We ran PET-OMat-S (machine-learned potential) on tetragonal LiSi₂ [#140] and found that its volume is 14.3 Å³/atom.

We ran PBE+D3(BJ) on Mo2S3Se [P3m1] (remark: without LO-TO splitting) and found that its highest zone-center phonon frequency is 461 cm-1.

We ran SevenNet-l3i5 (machine-learned potential) on Co2Ni2SnGe [P3m1] and found that its elastic constant C11 is 252.2 GPa, its elastic constant C12 is 169.7 GPa, its elastic constant C13 is 130.6 GPa, its elastic constant C33 is 215.4 GPa and its elastic constant C44 is 22.02 GPa.

We ran r2SCAN on La3AgGeS7 [P63] (-2% biaxial strain in the (0001) plane) and found that its lattice constant a is 10.28 Å, its lattice constant c is 5.994 Å, its density is 4.975 g/cm³, its mean distance to the nearest neighbour is 2.462 Å, its shortest distance from Ag to its first shell of neighbours is 2.439 Å and its longest distance from Ag to its first shell of neighbours is 2.439 Å. Experimentally, unstrained La3AgGeS7 (hexagonal, P63) has a = 10.36 Å and a density of 4.966 g/cm³ (calculated from X-ray cell).

We ran PET-OMAD-S (machine-learned potential) on hexagonal SrGa₂P₂ [#194] and found that its elastic constant C44 is 44.78 GPa, its Poisson's ratio (Hill average) is 0.197, its longitudinal speed of sound in a polycrystal is 5.215 km/s, its transverse speed of sound in a polycrystal is 3.204 km/s and its elastic Debye temperature is 376.6 K.

We ran r2SCAN on cubic CaMgGe [#216] and found that its hole mass (harmonic mean over directions) is 0.981 m_e, its shear modulus (Hill average) is 30.98 GPa, its Young's modulus (Hill average) is 75.51 GPa, its elastic constant C11 is 102.9 GPa and its elastic constant C12 is 15.66 GPa.

When rhombohedral Y₂PbSnO₆ [#155] is calculated with optB88-vdW, the hole mass (harmonic mean over directions) is 2.554 m_e.

We ran PBE on trigonal K₂Pb₂PSb [#156] and found that its elastic constant C13 is 12.42 GPa, its elastic constant C33 is 24.53 GPa, its elastic constant C44 is 10.77 GPa, its Poisson's ratio (Hill average) is 0.260, its longitudinal speed of sound in a polycrystal is 2.606 km/s and its transverse speed of sound in a polycrystal is 1.485 km/s.

When monoclinic HfSn₂GeO₈ [#10] is calculated with PBE, the formation energy is -2.08 eV/atom.

We ran MACE-MPA-0 (machine-learned potential) on tetragonal Fe₄Pt₅Ni₇ [#115] and found that its shear modulus (Hill average) is 94.11 GPa, its Young's modulus (Hill average) is 246.2 GPa, its elastic constant C11 is 297.0 GPa, its elastic constant C12 is 172.0 GPa, its elastic constant C13 is 170.5 GPa and its elastic constant C33 is 304.5 GPa.

We ran optB86b-vdW on MgHgSeTe [R3m] (remark: doubtful: it includes the strain energy of another functional's geometry) and found that its formation energy is -0.54 eV/atom.

When tetragonal scandium niobate [#115] is calculated with LDA, the volume is 10.0 Å³/atom.

When tetragonal ScGaAl₂N₄ [#111] (under 5 GPa) is calculated with PET-MAD-S 1.6 (machine-learned potential), the volume is 11.3 Å³/atom.

When NaLiTa2O6 [R3] is calculated with MACE-MPA-0 (machine-learned potential), the shear modulus (Hill average) is 70.67 GPa, the Young's modulus (Hill average) is 172.7 GPa, the elastic constant C11 is 200.6 GPa, the elastic constant C12 is 41.05 GPa, the elastic constant C13 is 60.78 GPa and the elastic constant C33 is 206.3 GPa.

When hexagonal ZrSiC₂ [#186] is calculated with RPBE, the hole mass (harmonic mean over directions) is 0.235 m_e.

We ran r2SCAN on beta-quartz silica ((101̄0) biaxial strain, ε∥ = +2%, ε⊥ = 0) (remark: doubtful) and found that its energy relative to the unstrained cell is 10.46 meV/atom.

We ran LDA on LaFeO3 [Pm-3m] and found that its net magnetic moment is 0.60 μB/atom. When LaFeO3 (orthorhombic perovskite, Pnma) is measured, the saturation moment per atom is 0.0088 μB (single crystal, in a saturating field, weak ferromagnetic moment of canted antiferromagnet).

We ran PBEsol on orthorhombic Ir₂RuCuAl₈ [#65] and found that its volume is 16.6 Å³/atom.

When cubic ordered AlSb₀.₂₅P₀.₇₅ [#215] (+1% uniaxial strain parallel to [001]) is calculated with MACE-MPA-0+D3(BJ) (machine-learned potential), the volume is 22.0 Å³/atom.

We ran PBEsol+SOC on tetragonal MoAlN₂ [#123] (remark: doubtful) and found that its density of states within about 0.2 eV of the Fermi level is 0.466 states/eV per atom and its mean Fermi velocity is 5.722 10⁵ m/s.

We ran HSE06@PBE on molybdenum trioxide-II [#11] (uniaxial ε_[010] = +1.6%, ε⊥ = 0) and found that its calculated band gap is 3.35 eV. When unstrained MoO3 (α) is measured, the band gap is 3.0 eV (approximate, reported values vary from 2.7 to 3.2 eV).

We ran PBE on orthorhombic SrAl₂TiO₆ [#44] and found that its hole mass (harmonic mean over directions) is 1.269 m_e.

We ran PET-MAD-S 1.6 (machine-learned potential) on trigonal ScInAlN₃ [#156] and found that its bulk modulus is 217 GPa.

When orthorhombic RbYOTe [#25] ((001) biaxial strain, ε∥ = -2.25%, ε⊥ = 0) is calculated with PET-OMat-S+D3(BJ) (machine-learned potential), the lowest optical phonon at the zone centre (negative if imaginary) is 35.98 cm⁻¹.

We ran MEAM (force field) on rock-salt aluminum nitride and found that its shear modulus (Hill average) is 214.8 GPa, its Young's modulus (Hill average) is 511.8 GPa, its elastic constant C11 is 479.0 GPa, its elastic constant C12 is 175.2 GPa and its elastic constant C44 is 270.9 GPa. As measured, AlN (P63mc) has a shear modulus of 130 GPa and a Young's modulus of 308 GPa (ceramic, 298 K, dense).

When zircon-type gadolinium vanadate is calculated with PBE, the volume is 14.1 Å³/atom. When it is measured, the volume is 13.86 Å³/atom (293 K, diffraction).

We ran PET-OMat-S (machine-learned potential) on W3MoS2Se6 [Pm] (remark: doubtful: it includes the strain energy of another functional's geometry) and found that its formation energy is -0.62 eV/atom.

When rhombohedral SbI3 [R-3] (+1% biaxial strain in the (0001) plane, other dimensions held) is calculated with PBE+D3(BJ), the static dielectric constant is 16.3. Measurements on unstrained SbI3 (R-3) find a static permittivity of 9.1 (at 3.75e8 Hz).

We ran PBEsol on a freestanding sheet of ordered HfS₀.₅Se₁.₅ and found that its mean electron effective mass is 0.31 m_e.

When BaAg2Ga [R-3m] (+1% biaxial strain in the (0001) plane) is calculated with LDA, the density of states within about 0.2 eV of the Fermi level is 0.556 states/eV per atom.

When InGaZnO4 [R3m] (-4.5% uniaxial strain along [0001]) is calculated with PET-OMAD-S (machine-learned potential), the volume is 11.5 Å³/atom.

When orthorhombic IrPtSi₂ [#31] is calculated with PBE, the volume is 14.9 Å³/atom.